First-principles data

## VAu [P4/nmm], under 16 GPa pressure
BEEF-vdW results
cell volume per atom: 14.7 Å³/atom

## SnO2 [C2/m]
rigid-ion Morse (force field) results
cell volume per atom: 13.7 Å³/atom
experiment: SnO2 (P42/mnm): volume = 11.97 Å³/atom (diffraction)

## TiAl3-type VPd<sub>3</sub>, under biaxial strain of +1% in the (001) plane
HISS results
remark: doubtful
cell volume per atom: 15.1 Å³/atom
experiment: unstrained VPd3 (I4/mmm): volume = 14.34 Å³/atom (diffraction)

## chalcopyrite AgAlS<sub>2</sub>
DFT-PBEsol results
cell volume per atom: 20.7 Å³/atom
experiment: volume = 20.80 Å³/atom (diffraction)

## RbCdIrBr4Cl2 [C2]
r²SCAN+D3(BJ)-ATM+SOC results
cell volume per atom: 32.2 Å³/atom

## Sn3Si2Ge [Imm2], -1.5% biaxial strain in the (001) plane
PBE0-1/3 results
cell volume per atom: 26.6 Å³/atom

## Cs<sub>4</sub>GaI<sub>5</sub> [I4]
DFT-PBEsol results
cell volume per atom: 51.4 Å³/atom

## Ca<sub>2</sub>CdI<sub>6</sub> [P-31m]
DFT (LDA) results
cell volume per atom: 35.9 Å³/atom

## CuZn<sub>5</sub> [R32]
N12 results
cell volume per atom: 13.6 Å³/atom

## Zr<sub>2</sub>Se [P4/nmm]
DFT-PBEsol results
cell volume per atom: 20.6 Å³/atom
experiment: Zr2Se (Pnnm): volume = 19.98 Å³/atom (diffraction)

## Zr4Ti3VAs4 [C2/m]
PET-MAD-S 1.6 (machine-learned potential) results
cell volume per atom: 17.5 Å³/atom

## Nb<sub>2</sub>BAs [P6<sub>3</sub>/mmc]
MS-PBEl results
cell volume per atom: 14.8 Å³/atom

## ordered AlAs<sub>0.2</sub>Sb<sub>0.8</sub> [Imm2]
PET-MAD-S 1.6 (machine-learned potential) results
cell volume per atom: 28.1 Å³/atom

## CaAuZn<sub>2</sub>Sn [Fmm2]
DFT-r2SCAN results
cell volume per atom: 21.4 Å³/atom

## In<sub>4</sub>BAs<sub>2</sub>PSb<sub>2</sub> [Cm], under biaxial strain of -0.8% in the (001) plane
DFT-r2SCAN results
cell volume per atom: 26.5 Å³/atom

## In<sub>3</sub>Al<sub>3</sub>P<sub>5</sub>Bi [Cm]
PET-OMat-S (machine-learned potential) results
cell volume per atom: 25.3 Å³/atom